Computed values

According to DFT-PBEsol, a (001) film of MnGaSn (about 12 Å thick, with Zn for the outermost Sn) has an average DOS within approximately ±0.2 eV of the Fermi level of 0.644 states/eV per atom and a maximum spin magnetic moment on a single atom of 2.231 Bohr magnetons.
According to optB88-vdW, the (10-11) surface of Ta2Nb2C3 in R-3m (10.7 Å film) (remark: doubtful: the cells may differ in a second way, such as a distortion that only some of them made, so their differences needn't come from the stated change) has an average DOS within approximately ±0.2 eV of the Fermi level of 0.427 states/eV per atom.
At the DFT-PBEsol level, a Ca2IrZn6(0001) slab in No. 164 (d_slab = 6.0 Å) (remark: doubtful) shows an average DOS within approximately ±0.2 eV of the Fermi level of 0.587 states/eV per atom.
At the HISS level, a (10-10) surface slab of TaW6 (approximately 10 Å thick, {541} in cubic notation, with rhenium replacing the outermost tungsten) shows an average DOS within approximately ±0.2 eV of the Fermi level of 0.386 states/eV per atom.
At the DFT (r2SCAN) level, a NiIn2(010) slab in No. 70 (d_slab = 4.7 Å) shows an average DOS within approximately ±0.2 eV of the Fermi level of 0.666 states/eV per atom.
According to DFT-PBEsol, a Sc2Ru3Al(100) slab in No. 65 (d_slab = 4.3 Å) has an average DOS within approximately ±0.2 eV of the Fermi level of 1.321 states/eV per atom.
According to hybrid DFT (HSE06), an YPt5Al2(100) slab in No. 139 (d_slab = 10.2 Å) has an average DOS within approximately ±0.2 eV of the Fermi level of 0.315 states/eV per atom.
At the hybrid DFT (HSE06) level, a Rh3In(100) slab in No. 139 (d_slab = 7.9 Å) shows an average DOS within approximately ±0.2 eV of the Fermi level of 0.680 states/eV per atom.
At the hybrid DFT (HSE06) level, the (101) surface of Nb5Ir4Rh in P4/mmm (8.4 Å film) shows an average DOS within approximately ±0.2 eV of the Fermi level of 0.567 states/eV per atom.
At the DFT (r2SCAN) level, Rh2Ni3 in No. 166 shows an average DOS within approximately ±0.2 eV of the Fermi level of 0.971 states/eV per atom, a spin polarization around the Fermi energy of -58.06 % and a maximum spin magnetic moment on a single atom of 0.975 Bohr magnetons.
According to DFT (r2SCAN), a LaNi2SnP(100) slab in No. 129 (d_slab = 4.3 Å) (remark: doubtful) has an average DOS within approximately ±0.2 eV of the Fermi level of 0.778 states/eV per atom.
According to hybrid DFT (HSE06), a (001) surface slab of BaSnBi2 (thickness: approx. 9 Å, indexing: ordered cell, substitution: Sb for outermost Bi) has an average DOS within approximately ±0.2 eV of the Fermi level of 0.543 states/eV per atom.
At the optPBE-vdW level, a GdRhSi(110) slab in No. 62 (d_slab = 7.3 Å) shows an average DOS within approximately ±0.2 eV of the Fermi level of 0.949 states/eV per atom, a spin polarization around the Fermi energy of -12.02 % and a maximum spin magnetic moment on a single atom of 6.794 Bohr magnetons.
At the DFT (r2SCAN) level, the (110) surface of YAl in Pm-3m (7.6 Å film) shows an average DOS within approximately ±0.2 eV of the Fermi level of 0.950 states/eV per atom.
According to hybrid DFT (HSE06), MgNi2In4 in R-3m has an average DOS within approximately ±0.2 eV of the Fermi level of 0.383 states/eV per atom.
At the hybrid DFT (HSE06) level, a Nb5V(100) slab in No. 12 (d_slab = 9.7 Å) shows an average DOS within approximately ±0.2 eV of the Fermi level of 0.775 states/eV per atom.
According to DFT-PBEsol, a (110) surface slab of RuPtP (ca. 8 Å thick, outermost platinum exchanged for gold) has an average DOS within approximately ±0.2 eV of the Fermi level of 0.574 states/eV per atom.
According to DFT (LDA), K2PdNiH6 in No. 164 has an average DOS within approximately ±0.2 eV of the Fermi level of 0.112 states/eV per atom.
According to vdW-DF2, a FeCu8(001) slab in No. 139 (d_slab = 7.1 Å) (remark: not the ground state) has an average DOS within approximately ±0.2 eV of the Fermi level of 0.605 states/eV per atom, a spin polarization around the Fermi energy of -40.11 % and a maximum spin magnetic moment on a single atom of 2.877 Bohr magnetons.
At the DFT (r2SCAN) level, LaPtRhGe2 in No. 129 shows an average DOS within approximately ±0.2 eV of the Fermi level of 0.411 states/eV per atom.
At the r2SCAN+rVV10 level, the (001) surface of BaNiGa2 in Cmcm (14.1 Å film) shows an average DOS within approximately ±0.2 eV of the Fermi level of 0.622 states/eV per atom.
According to DFT-PBEsol, Ca5Ag in No. 123 has an average DOS within approximately ±0.2 eV of the Fermi level of 1.052 states/eV per atom.
Measurements on FeNi (alloy, Fm-3m) find an ordered moment of 2.6 μB (for Fe, neutron diffuse scattering). At the DFT (r2SCAN) level, L10 FeNi shows an average DOS within approximately ±0.2 eV of the Fermi level of 0.567 states/eV per atom, an average Fermi velocity of 5.399 10⁵ m/s, a spin polarization around the Fermi energy of -53.98 % and a maximum spin magnetic moment on a single atom of 2.856 Bohr magnetons.
At the v2-sregTM level, Pt3Ni2Au in No. 123 shows an average DOS within approximately ±0.2 eV of the Fermi level of 0.925 states/eV per atom, a spin polarization around the Fermi energy of -51.67 % and a maximum spin magnetic moment on a single atom of 0.855 Bohr magnetons.